With r²SCAN, we obtain for Li2ZnSe2 in P3m1 a formation energy of -1.16 eV per atom. With r²SCAN, we obtain for monoclinic In2Ge2O7 a net magnetic moment of 0.00 μB per atom. With r2SCAN+rVV10, we obtain for Cd2SnSe4 in I-4 a net magnetic moment of 0.00 μB per atom. With r²SCAN, we obtain for a (001) slab of CrTi3Te6 in C2/m a work function of 4.06 eV. Calculations on PbReO4Cl in Pmn2_1 with Meep, on r2SCAN+rVV10 with the gap of HSE06 yield an efficiency of a flat lens's zone at 633 nm of 40.7 %. With r2SCAN+rVV10, we obtain for CuSn2Sb3 in Cc (remark: only rough, in a semimetal) a ratio of the second-greatest to the greatest of the three principal plasma energies of 0.79. Calculations on ordered MgTe0.5Se0.5 in R3m (temperature: 300, mass of: Mg, mass: 65.4) with Boltzmann equation in r2SCAN, with Mg's mass set to 65.4 yield a mean lattice thermal conductivity at 300 K by the Boltzmann equation in r2SCAN, with one element's mass changed of 9.47 W/(m K), a lattice thermal conductivity in its best direction at 300 K by the Boltzmann equation in r2SCAN, with one element's mass changed of 9.98 W/(m K), a lattice thermal conductivity in its worst direction at 300 K by the Boltzmann equation in r2SCAN, with one element's mass changed of 8.44 W/(m K), a ratio of the best direction's lattice thermal conductivity to the worst's at 300 K by the Boltzmann equation in r2SCAN, with one element's mass changed of 1.18, a mean lattice thermal conductivity with one isotope of each element at 300 K by the Boltzmann equation in r2SCAN, with one element's mass changed of 9.89 W/(m K) and a mean width of the phonons, as a share of their frequency, at 300 K by the Boltzmann equation in r2SCAN, with one element's mass changed of 0.92 %. With Boltzmann equation in r2SCAN+rVV10, we obtain for chalcopyrite AgGaTe2 a share of the lattice thermal conductivity that is tunnelling between modes at 300 K by the Boltzmann equation in r2SCAN of 5.92 %, a ratio of the lattice thermal conductivity in r2SCAN with dispersion forces at 300 K in the best direction to that in the worst of 1.02, a lattice thermal conductivity in r2SCAN with dispersion forces at 300 K in the worst direction of 1.50 W/(m K), a mean width of the phonons, as a share of their frequency, in r2SCAN with dispersion forces at 300 K of 3.3 % and a mean lattice thermal conductivity at 300 K by the Boltzmann equation in r2SCAN of 1.53 W/(m K). Experimentally, it has a thermal conductivity of 1 W/(m K) (chalcopyrite, 300 K). With r²SCAN, we obtain for the (10-17) surface of CsLaS2 in R-3m a surface energy of 0.38 J/m². Calculations on YCo3Ga2 in P6/mmm with r2SCAN+DMFT at 600 K with a fixed double counting (remark: with mostly assumed scattering) yield a paramagnet's electronic thermal conductivity at 600 K by DMFT of 21.8 W/(m K). With G₀W₀@r2SCAN, we obtain for Ti3O3N2 in Cmcm (start: r²SCAN) a least direct gap by G0W0 from r2SCAN of 2.89 eV and an excess of the least direct gap over the band gap by G0W0 from r2SCAN of 0.12 eV. With r²SCAN, we obtain for Sr2InTaO6 in P21/c a lattice thermal conductivity in its best direction at 300 K by the Boltzmann equation in r2SCAN of 4.21 W/(m K). Calculations on a (221) slab of Ni3Si in Pm-3n (without spin polarization) with r²SCAN yield a work function of 4.76 eV. Calculations on ordered In0.2Ga0.8Sb in Imm2 with r2SCAN+rVV10 yield a lattice thermal conductivity along a at 300 K by the Boltzmann equation in r2SCAN of 17.94 W/(m K), a lattice thermal conductivity along b at 300 K by the Boltzmann equation in r2SCAN of 13.62 W/(m K), a lattice thermal conductivity along c at 300 K by the Boltzmann equation in r2SCAN of 15.10 W/(m K), a free path beyond which half of the heat is carried at 300 K by the Boltzmann equation in r2SCAN of 357.4 nm, a mean lattice thermal conductivity with one isotope of each element at 300 K by the Boltzmann equation in r2SCAN of 15.72 W/(m K) and a share of the heat-carrying phonons' scattering that is by four-phonon collisions at 300 K by the Boltzmann equation in r2SCAN of 16.1 %. Experiment gives In0.2Ga0.8Sb (alloy, F-43m) a thermal conductivity of 0.068 W/(cm K) (polycrystal, 300 K). With r²SCAN, we obtain for a (012) slab of CaRhIn4 in Pmma a surface energy of 0.86 J/m². Calculations on zinc blende AlSb with r²SCAN yield a calculated least direct gap of 2.03 eV. Experiment gives AlSb (F-43m) a smallest direct gap of 2.32 eV. Calculations on In4Se3 in Pnnm with DD-RSH-CAM with spin-orbit coupling yield a calculated excess of the least direct gap over the band gap by DD-RSH-CAM of 0.02 eV. With r²SCAN, we obtain for gamma-Ca2SiO4 a formation energy of -3.33 eV per atom. Measurements on it find a formation enthalpy of -546.2 kcal/mol (γ, 298 K). Calculations on LaCuTeS in P2_1/c with r²SCAN yield a lattice thermal conductivity along a at 300 K by the Boltzmann equation in r2SCAN of 1.51 W/(m K), a lattice thermal conductivity along b at 300 K by the Boltzmann equation in r2SCAN of 2.25 W/(m K), a lattice thermal conductivity along c at 300 K by the Boltzmann equation in r2SCAN of 1.56 W/(m K), a free path beyond which half of the heat is carried at 300 K by the Boltzmann equation in r2SCAN of 28.3 nm, a mean lattice thermal conductivity with one isotope of each element at 300 K by the Boltzmann equation in r2SCAN of 1.78 W/(m K) and a share of the heat-carrying phonons' scattering that is by four-phonon collisions at 300 K by the Boltzmann equation in r2SCAN of 9.0 %. With r2SCAN+U+rVV10, we obtain for O1-NiO2 in P-3m1 a shear modulus of 54 GPa and a Young's modulus of 134 GPa. With r2SCAN+rVV10, we obtain for InAsO3 in R3m a calculated least direct gap of 4.03 eV. Calculations on Cr5S8 in C2/m (compare: elements) with PBEsol yield a volume in PBEsol of 15.92 Å³ per atom, a formation energy in PBEsol of -0.707 eV per atom and a largest moment on an atom in PBEsol of 2.31 μB. Calculations on K3Hg11 in Immm with r2SCAN+rVV10, harmonic yield a lowest optical phonon at Γ (negative if imaginary) by r2SCAN of -15 cm⁻¹, a highest phonon at Γ without the LO shift by r2SCAN of 125 cm⁻¹, a lowest phonon among the waves that double the cell (negative if imaginary) by r2SCAN of -11 cm⁻¹ and a top of the phonon spectrum by r2SCAN of 128 cm⁻¹. With r2SCAN+U, we obtain for trirutile CoSb2O6 a largest atomic moment of 2.61 μB, a magnetisation of 0.00 T and a lead of parallel spins over the best other order of -4 meV per magnetic atom. Measurements on it find an ordered moment of 3.3 μB (powder, for Co, neutron diffraction). With r2SCAN+rVV10, we obtain for Sc2TiCo5B2 in P4/mbm a density of 6.67 g/cm³, an energy above competing phases of 24 meV/atom, a cohesive energy of 5.57 eV/atom and a states at Fermi level of 0.21 per eV per atom. Calculations on Ga2TeS2 in I4_1md (gap: G0W0, wavelength: 589, thickness: 500) with r2SCAN with independent particles and G0W0's gap yield a spread of the onset of absorption between polarisations of 0.05 eV, an absorption coefficient at 589 nm of 0.00 per μm, a limiting solar efficiency of a film 500 nm thick of 0.4 %, an electronic permittivity by independent particles of 5.62 and a Abbe number of 16.3. With r²SCAN, we obtain for Pt2InTe3 in P-3m1 a volume of 25.6 Å³ per atom. Calculations on a (113) slab of CeMg2Si2-type BaPd2As2 with r²SCAN yield a surface energy of 0.71 J/m². Calculations on a (101) slab of KGa3 in I-4m2 with r²SCAN (remark: may be polar) yield a surface energy of 0.49 J/m². With r²SCAN, we obtain for NdCoRuSi2 in I-4m2 a phonon-limited resistivity at 300 K along the best direction of 8.65 μΩ cm. Calculations on a (110) slab of SrTi2Nb2O6 in P4/mmm with r²SCAN yield a work function of 3.24 eV. With r²SCAN, we obtain for HfFeCo4 in F-43m a volume of 12.6 Å³ per atom.